Computed values

Compound	Symmetry	Case	Method	Remark	Result	expt.
NaCl-type LiBr	-	-	GW (G0W0@PBE)	-	calculated VBM–CBM gap 7.38 eV	band gap 7.6 eV
TiVF6Cl2	Fm-3m	-	GGA-PBE	doubtful	total magnetic moment per atom 0.10 μB per atom	-
InSb3Se2Te4	Cm	-	MACE-MPA-0+D3(BJ) (machine-learned potential)	-	lowest q = 0 optical phonon frequency ν_opt (minus sign if imaginary) 40.56 cm-1	-
Sr2GaVO6	Fm-3m	-	PET-OMat-S+D3(BJ) (machine-learned potential)	-	G_VRH 99.16 GPa; Young's modulus (Voigt–Reuss–Hill average) 248.2 GPa; single-crystal elastic constant C11 280.5 GPa; single-crystal elastic constant C12 109.3 GPa; single-crystal elastic constant C44 109.4 GPa; isotropic Poisson ratio (VRH) 0.251	-
Ti2N	R-3m	-	GGA-PBEsol	-	atomic volume 12.2 Å^3/atom	Ti2N (I41/amd): volume 12.58 Å³/atom (diffraction)
rorisite (CaFCl)	-	-	HSE06@PBE	-	calculated smallest valence-to-conduction band gap at the same k-point 7.404 eV	-
GeBi2STe3	-	2D form	RPBE	doubtful	conduction band minimum below the vacuum level 4.73 eV	-
β-Li3Sb	-	-	r²SCAN	-	atomic volume 17.7 Å^3/atom	volume 17.64 Å³/atom (diffraction)
HfTi5Si6	Pmmm	external pressure of 20 GPa	GGA-PBE	-	D(E) averaged from about 0.4 eV below to about 0.4 eV above E_F 0.507 states/eV per atom	-
orthorhombic BaTiO3	-	+1.5% axial strain along [001] at fixed cross-section	GW (G0W0@PBEsol)	-	calculated smallest valence-to-conduction band gap at the same k-point 4.266 eV	unstrained BaTiO3 (tetragonal, P4mm): smallest direct gap 3.05 eV (single crystal, 298 K, from k^2 extrapolation, optical absorption edge)
C	-	sheet, +2% biaxial strain in its plane	HSE	doubtful	workfunction 4.44 eV	-
PtAgCuAl	Pmmm	-	optB88-vdW	-	lowest q = 0 optical phonon frequency ν_opt (minus sign if imaginary) 68.76 cm-1	-
AlPO4	I-4	biaxially strained by -2.25% in the (001) plane	optB88-vdW	doubtful	hole conductivity effective mass (directional harmonic mean) 6.103 m₀	-
MoSe2	-	2D form, under an in-plane biaxial strain of +1.5%	PET-OMAD-S (machine-learned potential)	-	lowest q = 0 optical phonon frequency ν_opt (minus sign if imaginary) 161.3 cm-1	-
CrRh3Pb3Sn2	Fmmm	-	GGA-PBE	-	cell length a 5.820 angstrom; lattice constant b 9.741 angstrom; c-axis length 26.85 angstrom	-
D022 NbAl3	I4/mmm	+2.4% uniaxial strain along [001]	revPBE	-	D(E) averaged from about 0.2 eV below to about 0.2 eV above E_F 0.139 states/eV per atom	-
PrPdInO4	I4mm	-	MACE-MPA-0 (machine-learned potential)	-	lowest q = 0 optical phonon frequency ν_opt (minus sign if imaginary) -115.9 cm-1	-
In4N3Cl3	Cm	biaxially strained by +1% in the (001) plane	PET-MAD-S 1.6+D3(BJ) (machine-learned potential)	-	atomic volume 20.6 Å^3/atom	-
CuBiTe2	Pnma	-	HSE06+D3(BJ)	-	calculated smallest valence-to-conduction band gap at the same k-point 1.121 eV	-
GeO	Pnma	-	rev-vdW-DF2	doubtful	electron effective mass m* 0.57 m₀	-
TiSi	Cmmm	+3% biaxial strain parallel to (001), zero out-of-plane strain	PET-OMAD-S (machine-learned potential)	-	lowest q = 0 optical phonon frequency ν_opt (minus sign if imaginary) 167.0 cm-1	-
wurtzite InN	-	-3.6% biaxial strain parallel to (11-20), zero out-of-plane strain	GFN1-xTB (tight binding)	without LO-TO splitting	highest-frequency Γ mode without LO–TO splitting 468 cm-1	InN (F-43m): highest zone-centre phonon 457 cm⁻¹ (film, Raman scattering)
L12 Au3Ni	-	-	SevenNet-0 (machine-learned potential)	-	atomic volume 16.4 Å^3/atom	-
Ti4Si3Ge	P2/m	-	PET-OMat-S (machine-learned potential)	-	atomic volume 15.1 Å^3/atom	-
Sr2ZrSnO6	Fm-3m	-	GGA-PBEsol	-	enthalpy of formation -2.84 eV/atom	-
Cu2PbGeS4	I-4	biaxially strained by +1.2% in the (001) plane	HSE	-	calculated VBM–CBM gap 1.40 eV	unstrained Cu2PbGeS4 (P31): band gap 1.55 eV (powder, diffuse reflectance)
Co2PtPd	P4mm	biaxially strained by -1.2% in the (110) plane	GGA-PBE	-	calculated VBM–CBM gap 0.00 eV	-
YNbO4	P-4m2	-	r²SCAN+D3(BJ)-ATM	doubtful	electron effective mass m* 0.69 m₀	-
TaWCrC	P-6m2	-	LDA	-	mass per unit volume 14.17 g/cm^3; mean distance to the closest neighbouring atom 2.256 angstrom; cell length a 2.977 angstrom; c-axis length 26.19 angstrom	-
SnSeTe	P-6m2	-	GGA-PBEsol	-	D(E) averaged from about 0.2 eV below to about 0.2 eV above E_F 0.571 states/eV per atom	-
GaAl2PAs2	I-4m2	biaxially strained by +1% in the (001) plane	PBE+D3(BJ)	-	lowest q = 0 optical phonon frequency ν_opt (minus sign if imaginary) 79.70 cm-1	-
CrMoN2	P63/mmc	+3.6% biaxial strain in the (0001) plane	GGA-PBEsol	-	D(E) averaged from about 0.2 eV below to about 0.2 eV above E_F 0.665 states/eV per atom; strain energy 46.33 meV/atom; direction-averaged in-plane stress σ_ip (positive for tension) 22.29 GPa	-